* YbCoO3 (space group Pnma): DFT (r2SCAN) atomic volume 10 Å^3/atom [lab value: volume = 10.06 Å³/atom (diffraction)]
* RuBe₂Zn (space group P4/mmm): DFT (r2SCAN) crystal density 7.24 g/cm3, energy relative to competing phases 84 meV per atom, cohesive energy of the solid 4.10 eV per atom, density of states at the Fermi level 0.29 per eV per atom